First-principles data

Calculations on Mn2AgLiO4 (space group P2/m) (ferromagnetic order) with DFT (PBE) yield a cell length a of 5.561 Å, a lattice constant b of 2.858 Å, a c-axis lattice parameter of 6.140 Å, a theoretical density of 5.365 g/cm^3, a nearest-neighbor distance averaged over all atoms of 2.006 Å and a ∠(a, c) of the conventional cell of 113.7 °.
With DFT (r2SCAN), we obtain for Bi8AuPd (space group C222) (biaxial ε_∥ = -3%, (100) plane) a cell length a of 6.895 Å, a lattice constant b of 12.47 Å, a c-axis lattice parameter of 6.620 Å, a theoretical density of 11.52 g/cm^3, a nearest-neighbor distance averaged over all atoms of 2.935 Å and a shortest Au–neighbor distance in the first coordination shell of 3.016 Å.
With DFT (PBEsol), we obtain for In2Al2PSb3 (space group Pmm2) a cell length a of 4.380 Å, a lattice constant b of 8.710 Å, a c-axis lattice parameter of 6.141 Å, a theoretical density of 4.819 g/cm^3 and a nearest-neighbor distance averaged over all atoms of 2.578 Å.
Calculations on Si4Ge3Sn (space group Cm) with DFT (PBE) yield a cell length a of 13.42 Å, a lattice constant b of 4.036 Å, a c-axis lattice parameter of 7.015 Å, a theoretical density of 3.986 g/cm^3, a nearest-neighbor distance averaged over all atoms of 2.433 Å and a ∠(a, c) of the conventional cell of 100.0 °.
Calculations on TiZr2HfO8 (space group P-42m) with DFT (PBE) yield a cell length a of 5.101 Å, a c-axis lattice parameter of 5.089 Å, a theoretical density of 6.732 g/cm^3 and a nearest-neighbor distance averaged over all atoms of 2.005 Å.
With rVV10, we obtain for SiTeBr2 (space group C2/m) a cell length a of 15.11 Å, a lattice constant b of 3.424 Å, a c-axis lattice parameter of 9.812 Å, a theoretical density of 4.551 g/cm^3, a nearest-neighbor distance averaged over all atoms of 2.532 Å and a ∠(a, c) of the conventional cell of 114.9 °.
With DFT (PBEsol), we obtain for ZnCaO2 (space group P-4m2) a cell length a of 3.819 Å, a c-axis lattice parameter of 3.539 Å, a theoretical density of 4.422 g/cm^3, a nearest-neighbor distance averaged over all atoms of 2.060 Å, a shortest O–neighbor distance in the first coordination shell of 2.000 Å and a d_max from O to its first coordination shell of 2.243 Å.
Calculations on TaNbSe3 (space group P21/m) with DFT (PBE) yield a cell length a of 6.651 Å, a lattice constant b of 3.434 Å, a c-axis lattice parameter of 9.262 Å, a theoretical density of 8.271 g/cm^3, a nearest-neighbor distance averaged over all atoms of 2.585 Å and a ∠(a, c) of the conventional cell of 104.2 °.
With DFT (PBEsol), we obtain for HfZrGe2O8 (space group I-4m2) (-4.5% biaxial strain in the (001) plane) a cell length a of 6.377 Å, a c-axis lattice parameter of 6.470 Å, a theoretical density of 6.853 g/cm^3, a nearest-neighbor distance averaged over all atoms of 1.781 Å, a shortest Ge–neighbor distance in the first coordination shell of 1.732 Å and a d_max from Ge to its first coordination shell of 1.733 Å.
With DFT (PBE), we obtain for Al4GaInN6 (space group Cm) (biaxial ε_∥ = -1%, (010) plane) a cell length a of 11.71 Å, a lattice constant b of 3.227 Å, a c-axis lattice parameter of 7.537 Å, a theoretical density of 4.537 g/cm^3, a nearest-neighbor distance averaged over all atoms of 1.915 Å and a shortest In–neighbor distance in the first coordination shell of 2.090 Å.
With DFT (PBEsol), we obtain for chalcopyrite MgSiN2 a cell length a of 4.609 Å, a c-axis lattice parameter of 7.994 Å, a theoretical density of 3.146 g/cm^3 and a nearest-neighbor distance averaged over all atoms of 1.840 Å. In experiments on MgSiN2 (Pna21), the density is 3.14 g/cm³ (ceramic, 300 K).
With DFT (r2SCAN), we obtain for MoTiHf2C4 (space group C2/m) a cell length a of 10.52 Å, a lattice constant b of 3.170 Å, a c-axis lattice parameter of 5.490 Å, a theoretical density of 10.11 g/cm^3, a nearest-neighbor distance averaged over all atoms of 2.219 Å and a ∠(a, c) of the conventional cell of 100.1 °.
Calculations on TaAlO4 (space group Pbcn) (biaxial ε_∥ = -0.5%, (001) plane) with DFT (PBEsol) yield a cell length a of 4.452 Å, a lattice constant b of 11.24 Å, a c-axis lattice parameter of 4.788 Å, a theoretical density of 7.538 g/cm^3, a nearest-neighbor distance averaged over all atoms of 1.889 Å and a shortest Al–neighbor distance in the first coordination shell of 1.878 Å. Experimentally, TaAlO4 (Pbcn) has a = 4.473, b = 11.308, c = 4.775 Å (diffraction, on the paper's own axes). Experimentally, unstrained TaAlO4 (alumotantite, Pbcn) has a density of 7.47 g/cm³.
Calculations on Ge3Si3N8 (space group C2) (biaxial ε_∥ = -2.4%, (010) plane) with DFT (PBE) yield a cell length a of 9.204 Å, a lattice constant b of 6.859 Å, a c-axis lattice parameter of 6.461 Å, a theoretical density of 4.722 g/cm^3, a nearest-neighbor distance averaged over all atoms of 1.761 Å and a shortest Ge–neighbor distance in the first coordination shell of 1.836 Å.
Calculations on PbAu2P2 (space group Cmcm) (biaxial ε_∥ = +1.5%, (010) plane) with DFT (PBE) yield a cell length a of 3.367 Å, a lattice constant b of 11.45 Å, a c-axis lattice parameter of 11.50 Å, a theoretical density of 9.935 g/cm^3, a nearest-neighbor distance averaged over all atoms of 2.436 Å and a shortest P–neighbor distance in the first coordination shell of 2.255 Å. Measurements on PbAu2P2 (Cmcm) find a = 3.236, b = 11.371, c = 11.218 Å (X-ray diffraction, on the paper's own axes).
Calculations on Ni3Pd3GeSi2 (space group P-6) with DFT (PBE) yield a cell length a of 6.232 Å, a c-axis lattice parameter of 3.509 Å, a theoretical density of 8.780 g/cm^3 and a nearest-neighbor distance averaged over all atoms of 2.398 Å.
With PBE+U, we obtain for V4Sr8O17 (space group Imm2) a cell length a of 7.949 Å, a lattice constant b of 19.96 Å and a c-axis lattice parameter of 5.807 Å.
Calculations on IrCoSi2 (space group P21) (-0.5% biaxial strain in the (001) plane) with DFT (PBEsol) yield a cell length a of 4.539 Å, a lattice constant b of 4.571 Å, a c-axis lattice parameter of 4.608 Å, a theoretical density of 10.67 g/cm^3, a nearest-neighbor distance averaged over all atoms of 2.355 Å and a shortest Co–neighbor distance in the first coordination shell of 2.331 Å.
Calculations on AlGa3O6 (space group R3) (biaxial ε_∥ = +1.5%, (0001) plane) with DFT (PBE) yield a cell length a of 5.076 Å, a c-axis lattice parameter of 13.38 Å, a theoretical density of 5.543 g/cm^3, a nearest-neighbor distance averaged over all atoms of 1.944 Å, a shortest O–neighbor distance in the first coordination shell of 1.915 Å and a d_max from O to its first coordination shell of 2.141 Å.
Calculations on Mo4Ti (space group R-3m) (under 4 GPa pressure) with DFT (PBEsol) yield a cell length a of 2.952 Å, a c-axis lattice parameter of 30.76 Å, a theoretical density of 9.262 g/cm^3, a nearest-neighbor distance averaged over all atoms of 2.643 Å, a shortest Mo–neighbor distance in the first coordination shell of 2.630 Å and a d_max from Mo to its first coordination shell of 2.952 Å.
With DFT (PBEsol), we obtain for a 2D slab of MoSeTe a cell length a of 3.380 Å, a nearest-neighbor distance averaged over all atoms of 2.586 Å and a thickness d from the bottommost to the topmost atom of 3.474 Å.
With DFT (PBE), we obtain for Pt2Ni2GeSi3 (space group Pm) (uniaxial [010] strain of -0.8%) a cell length a of 5.460 Å, a lattice constant b of 3.513 Å, a c-axis lattice parameter of 5.946 Å, a theoretical density of 9.675 g/cm^3, a nearest-neighbor distance averaged over all atoms of 2.379 Å and a shortest Si–neighbor distance in the first coordination shell of 2.355 Å.
With DFT (PBE), we obtain for PdTiZr2Si4 (space group Pm) (biaxial ε_∥ = -3.6%, (001) plane) a cell length a of 4.897 Å, a lattice constant b of 3.592 Å, a c-axis lattice parameter of 7.463 Å, a theoretical density of 5.681 g/cm^3, a nearest-neighbor distance averaged over all atoms of 2.471 Å and a shortest Zr–neighbor distance in the first coordination shell of 2.611 Å.
Calculations on InAuSeTe (space group P3m1) (under 2 GPa pressure) with DFT (PBE) yield a cell length a of 4.417 Å, a c-axis lattice parameter of 7.161 Å, a theoretical density of 7.114 g/cm^3 and a nearest-neighbor distance averaged over all atoms of 2.648 Å.